First-principles data

GeHfO4 in P21/c; revPBE; calculated E_g^dir: 2.447 eV
CdO in P42/mnm; r²SCAN (remark: doubtful: the gap is so narrow that the bands may be crossed or inverted); calculated E_g^dir: 0.138 eV [experiment: CdO (Fm-3m): smallest direct gap = 2.28 eV (100 K, thermoreflectance)]
Pb2ZrTiO6 in P4/mmm; HSE06; calculated E_g^dir: 3.323 eV
orthorhombic Sn2SiGeO8 in No. 65, under 2 GPa pressure; r²SCAN; calculated E_g^dir: 2.264 eV
Ga2TeSe, sheet, -1% in-plane uniaxial strain perpendicular to the shortest lattice vector; r²SCAN; calculated E_g^dir: 1.657 eV
orthorhombic AgMg2GaSe4 in No. 31; r2SCAN+D4; calculated E_g^dir: 2.100 eV
orthorhombic ZrTi3O8 in No. 21, (010)-plane biaxial strain: +3%, cell clamped out of plane; LDA+U; calculated E_g^dir: 2.430 eV
Ga6AsN5 in P31m, +2.4% biaxial strain in the (0001) plane; PBEsol; calculated E_g^dir: 0.860 eV
rhombohedral InAlN2 in No. 160; PBE0@PBE; calculated E_g^dir: 2.369 eV [experiment: Al0.5In0.5N (alloy, wurtzite, P63mc): optical gap = 2.56 eV (film, sputtered on sapphire, degenerate n-type 10^20-10^21 cm-3, Burstein-Moss shifted)]
rhombohedral Mg2Zn3S4Se in No. 160, (0001)-plane biaxial strain: +4.5%, cell clamped out of plane; PBEsol; calculated E_g^dir: 1.462 eV
HfNiSi in F-43m; GW (G₀W₀@PBEsol); calculated E_g^dir: 1.803 eV
rock salt LiCl in No. 225; GW (G₀W₀@PBE); calculated E_g^dir: 9.097 eV [experiment: optical gap = 8.6 eV (lowest absorption peak)]
monoclinic Al8P5As3 in No. 6, at the lattice parameters of Ga8P5As3; PBE0@PBE; calculated E_g^dir: 3.099 eV
trigonal Ga5AlN6 in No. 156, (10-10)-plane biaxial strain: -3.6%, cell clamped out of plane; r²SCAN; calculated E_g^dir: 3.046 eV
AlBN2 in P3m1, -3% biaxial strain in the (0001) plane; HSE06@PBE; calculated E_g^dir: 5.930 eV
BiSbSeTe2, sheet; PBE (remark: doubtful); calculated E_g^dir: 1.250 eV
Na3P in Fm-3m, on the lattice of Na3As; HSE03; calculated E_g^dir: 0.861 eV
trigonal TiSiC2 in No. 156, at the lattice parameters of NbSiC2; AM05; calculated E_g^dir: 0.673 eV
ScSbTe3 in P3m1; PBE+D3(BJ); calculated E_g^dir: 0.918 eV
orthorhombic Ba2TiPbO6 in No. 38; TPSS; calculated E_g^dir: 1.376 eV
hexagonal SiO2 in No. 182; PBEsol; calculated E_g^dir: 5.538 eV [experiment: SiO2 (P42/mnm): optical gap = 8.75 eV (single crystal, 290 K, optical absorption threshold)]
orthorhombic Ge5Si in No. 44; LDA; calculated E_g^dir: 0.848 eV
tetragonal Pb2AlTaO6 in No. 123; HSE06@PBE; calculated E_g^dir: 2.903 eV
LiO4Br, sheet; PBE0@PBE; calculated E_g^dir: 6.760 eV
α-B6O; revTPSS; calculated E_g^dir: 1.707 eV
GaTe, sheet; HSE06@PBE; calculated E_g^dir: 2.517 eV
ZrGeO4 in P21; r2SCANh; calculated E_g^dir: 4.833 eV
rhombohedral RbLaAsCl in No. 160, (0001)-plane biaxial strain: +1%, cell clamped out of plane; HSE06@PBE; calculated E_g^dir: 2.695 eV
monoclinic La4Y2O9 in No. 12, under 10 GPa pressure; r²SCAN; calculated E_g^dir: 4.368 eV
monoclinic HfTi2O6 in No. 5; PBE; calculated E_g^dir: 3.817 eV
Mo4S3Se4Te in P3m1; HSE03; calculated E_g^dir: 0.863 eV
orthorhombic InAlSb2 in No. 31; SCAN; calculated E_g^dir: 0.630 eV